Computed values

| Formula | Space group | System | Functional | Remark | Result | lab value |
|---|---|---|---|---|---|---|
| Sc₆WO₁₂ (scandium tungsten oxide) | R3̄, no. 148 | (0001)-plane biaxial strain: -1.2% | PBEsol | - | calculated min. direct gap 3.312 eV | - |
| NaHg₂GaS₄ (sodium mercury gallium sulfide) | I4̄2m, no. 121 | in the AgHg₂GaS₄ lattice | N12-SX | - | calculated min. direct gap 1.991 eV | - |
| C₅H₅NTe₃ | P1̄, no. 2 | (001)-plane biaxial strain: +2.4% | LDA | - | calculated min. direct gap 0.412 eV | - |
| InGaZnO4 | R3m | +3% biaxial strain in the (11-20) plane | vdW-DF3-opt2 | - | calculated min. direct gap 0.901 eV | unstrained InGaZnO4 (R-3m): band gap 3.27 eV (powder, optical gap) |
| C₆H₃I₃ | P2₁2₁2₁, no. 19 | - | r2SCAN+D3(BJ) | - | calculated min. direct gap 3.228 eV | - |
| In3GaPAs3 | Cm | -1% biaxial strain in the (001) plane | HSE06 | - | calculated min. direct gap 0.678 eV | - |
| cesium hydride | Pm3̄m, no. 221 | (111)-plane biaxial strain: +2% | GW (G0W0@PBE) | - | calculated min. direct gap 4.413 eV | CsH (Fm-3m): band gap 4.4 eV (at zero pressure) |
| Ag₂HgSnSTe₃ | Cm, no. 8 | (010)-plane biaxial strain: +1.6% | r2SCAN | doubtful: the gap is so narrow that the bands may be crossed or inverted | calculated min. direct gap 0.116 eV | - |
| PdSiSe₃ | C2/m, no. 12 | - | DSH | - | calculated min. direct gap 2.421 eV | - |
| MgLa₂HfO₆ (magnesium lanthanum hafnium oxide) | R3̄, no. 148 | - | WC | - | calculated min. direct gap 4.445 eV | - |
| C₈H₂₆Al₂N₄ | P1̄, no. 2 | at 3 GPa | GW (G0W0@r2SCAN) | - | calculated min. direct gap 6.346 eV | - |
| cinnabar-type cadmium telluride | - | [112̄0], [11̄00] shear strain component = +1.5% | HSE06 | - | calculated min. direct gap 1.106 eV | unstrained CdTe (zincblende, F-43m): band gap 1.49 eV (298 K, direct) |
| xenon | Im3̄m, no. 229 | at 0.5 GPa | r2SCAN+D3(BJ) | - | calculated min. direct gap 6.971 eV | Xe (Fm-3m) at ambient pressure: band gap 9.28 eV (experimental value quoted from Haensel et al.) |
| UCd₂P₂O₁₀ | C2/m, no. 12 | - | HISS | - | calculated min. direct gap 4.764 eV; hole effective mass mh* harmonically averaged over directions 1.710 m0 | - |
| CdGa₄Sb₄S | R3m, no. 160 | ε_[112̄0] = +2.4%, uniaxial | r2SCAN | - | calculated min. direct gap 0.244 eV | - |
| CsLaCdTe₃ (cesium lanthanum cadmium telluride) | Cmcm, no. 63 | ε_[100] = +0.75%, uniaxial | B3LYP | - | calculated min. direct gap 2.864 eV | - |
| LuGaH₄F₂ | I4/mmm, no. 139 | - | PBEsol | - | calculated min. direct gap 2.999 eV | - |
| Ba₄YSbS₈ | Cmmm, no. 65 | - | HSE06 | - | calculated min. direct gap 1.287 eV | - |
| Pb₄Sn₃Te₇ (lead tin telluride) | R3m, no. 160 | - | vdW-DF-C09 | - | calculated min. direct gap 0.483 eV | - |
| B₄P₃As | I4̄2m, no. 121 | ε_[001] = -2%, uniaxial | DD-RSH-CAM | - | calculated min. direct gap 1.687 eV | - |
| SnHgZn2S4 | I-42m | - | r2SCAN | - | calculated min. direct gap 1.643 eV | - |
| β-vanadium pentoxide | P2₁/m, no. 11 | (001)-plane biaxial strain: -1% | HSE06+D3(BJ) | - | calculated min. direct gap 3.152 eV | unstrained V2O5 (Pmmn): smallest direct gap 2.3 eV (powder, diffuse reflectance) |
| Sn₄Hg₂S₃Te₃ | Pm, no. 6 | at 2 GPa | HSEsol | - | calculated min. direct gap 0.970 eV | - |
| HfSn₂S₅Se | Cm, no. 8 | - | HSE06 | - | calculated min. direct gap 1.836 eV | - |